Computed values

When IGZO [R3m] (P = 4 GPa) is calculated with hybrid DFT (HSE06), the theoretical direct band gap is 3.066 eV. In experiments on InGaZnO4 (R-3m) at ambient pressure, the band gap is 3.5 eV (single crystal).
We ran DFT-PBEsol on KRbLi2ZrTe4 [P2] and found that its static relative permittivity is 10.5.
We ran hybrid DFT (HSE06) on the zirconium vanadium niobium nitride ZrVNbN3 [P3m1] and found that its wavenumber of the lowest-lying optical phonon at the Brillouin zone centre (negative if imaginary) is 119.2 cm⁻¹.
When intermetallic Ba2Al7Sn [P-4m2] is calculated with DFT-PBEsol, the average DOS within approximately ±0.2 eV of the Fermi level is 0.264 states/eV per atom, the Voigt–Reuss–Hill shear modulus is 37.15 GPa, the Hill Young's modulus EH is 90.49 GPa, the stiffness matrix element C11 is 84.08 GPa, the stiffness matrix element C12 is 35.38 GPa and the stiffness matrix element C13 is 34.22 GPa.
We ran AM05 on intermetallic BaPtAuIn [R3m] and found that its E_f is -0.58 eV per atom.
When the lanthanum copper aluminum silicide LaCuAlSi2 [I4mm] is calculated with r²SCAN+D3(BJ)-ATM, the E_f is -0.47 eV per atom.
We ran DFT (r2SCAN) on RbNaMgO2 [C2/c] (+3% biaxial strain in the (001) plane, other dimensions held) and found that its nearest-neighbor distance averaged over all atoms is 2.283 angstrom, its distance from rubidium to the closest atom in its first coordination shell is 3.001 angstrom and its distance from rubidium to the furthest atom in its first coordination sphere is 3.345 angstrom.
When the tin silicide SnSi7 [R3] is calculated with DFT (r2SCAN), the K0 is 81 GPa.
We ran r²SCAN+D3(BJ) on the zirconium vanadium bromide ZrVBr6 [P-31m] (P = 4.5 GPa) and found that its total magnetic moment per atom is 0.00 Bohr magnetons per atom.
When IrSF [P3m1] is calculated with DD-PBE0, the theoretical direct band gap is 2.974 eV.
We ran DFT (r2SCAN) on the lead cadmium tin selenide Pb2CdSnSe4 [R3m] (remark: without LO-TO splitting) and found that its top zone-centre optical mode is 160 cm⁻¹.
When intermetallic YCuGa5 [P4/mmm] is calculated with HSEsol, the average DOS within approximately ±0.2 eV of the Fermi level is 0.288 states/eV per atom.
When the magnesium mercury zinc selenide Mg2HgZn5Se8 [P3m1] (+3% axial strain along [11-20] at fixed cross-section) is calculated with hybrid DFT (HSE06), the nearest-neighbor distance averaged over all atoms is 2.515 angstrom, the distance from mercury to the closest atom in its first coordination shell is 2.643 angstrom and the distance from mercury to the furthest atom in its first coordination sphere is 2.658 angstrom.
We ran r²SCAN+rVV10 on the titanium molybdenum nitride TiMoN [P4/nmm] and found that its average DOS within approximately ±0.2 eV of the Fermi level is 0.555 states/eV per atom.
When intermetallic SrSn2 [Pnma] is calculated with PET-OMAD-S (machine-learned potential), the E_f is -0.53 eV per atom.
When post-perovskite magnesium metagermanate [Cmcm] (+0.5% equibiaxial strain in (100)) is calculated with DFT-PBEsol (remark: without LO-TO splitting), the top zone-centre optical mode is 713 cm⁻¹. Experiment gives unstrained MgGeO3 (R-3) a highest zone-centre phonon of 722 cm⁻¹ (powder, Raman and infrared spectroscopy).